First-principles data

compound; space group; functional; remark; result; experiment
wurtzite boron nitride; -; PBEsol+D3(BJ); without LO-TO splitting; highest zone-center phonon frequency 1125 cm-1; BN (hexagonal, AA' stacking, P63/mmc): highest zone-centre phonon 1367 cm⁻¹ (infrared spectroscopy)
La2MnFeO6 (lanthanum manganese iron oxide); No. 225; PBE; -; formation energy -2.5 eV/atom; -